DFT results

Compound; Symmetry; Case; Functional; Remark; Theoretical bandgap energy [eV]; experiment
BiSbTe3; -; nanosheet, isotropic in-plane strain of +2.4%; DFT-PBE; -; 0.59; -
SbVAs2F2; P-6m2; -1.5% biaxial strain in the (0001) plane; vdW-DF-cx; -; 0.00; -
GaN (gallium nitride); -; under biaxial strain of +1% in the (0001) plane, other dimensions fixed; rSCAN; -; 2.16; unstrained GaN (hexagonal, P63mc): band gap 3.44 eV (298 K)
tetragonal PbRu2SrO6; #123; at 2 gigapascals; DFT (LDA); -; 0.00; -
trigonal AlB5N6; #156; -; DFT (LDA); -; 0.00; -
rhombohedral AgAsNF; #160; -; PBE+D3(BJ); -; 0.82; -
trigonal magnesium antimonide; -; -; PBEsol+D3(BJ); doubtful: the gap is so narrow that the bands may be crossed or inverted; 0.13; band gap 0.82 eV (hexagonal)
Zn2SeS; P3m1; +2% uniaxial strain along [11-20], other dimensions held; r²SCAN+D3(BJ)-ATM; -; 2.01; -
rhombohedral PbBr2 (lead bromide); #166; -; GW (G₀W₀@PBEsol); -; 3.64; PbBr2 (Pnma): optical gap 3.93 eV (8 K, two-photon excitation spectroscopy)
BiSbSe3; -; nanosheet; DFT (LDA); -; 0.59; -
Ga5Al3N8; P3m1; -; HSE06@PBE; -; 3.78; -
2H-WSe2; P63/mmc; -; PBE0; -; 2.15; band gap 1.2 eV (2H, bulk, indirect)
monoclinic ordered Hf0.25Ti0.75O2; #13; 25% unlike-species pairs, P2/c ordering; DFT-PBEsol; -; 2.46; -
cubic NiKCsF6; #216; -; HSEsol; -; 4.15; -
hexagonal AlInCd2O5; #194; -; optB86b-vdW; -; 0.35; -
orthorhombic SnZr2HfO8; #38; [001], [100] shear strain component = +6.75%; HSE06@PBE; -; 4.67; -
TiZrSe4; -; sheet, on the lattice of HfZrSe4; hybrid DFT (HSE06); doubtful: the step to a band edge, which was taken from another method's bands, may not hold here; 0.77; -
trigonal ZrAlN2; #164; -; DFT-PBE; -; 0.00; -
trigonal Al2GaYN4; #156; -; GW (G₀W₀@PBE); -; 2.79; -
orthorhombic CuLaRbO3; #44; at 2 gigapascals; PW91; -; 0.00; -
Pd6GeSi5; P4mm; -; DFT-PBEsol; -; 0.00; -
monoclinic YLa3O6; #6; -; DFT (LDA); -; 3.72; -
MnCu2Br6; -; nanosheet, isotropic in-plane strain of +1.5%; DFT (LDA); -; 0.16; -
cubic CoFe7; #229; (001) plane strained biaxially by +2.4%; DFT-PBE; -; 0.00; -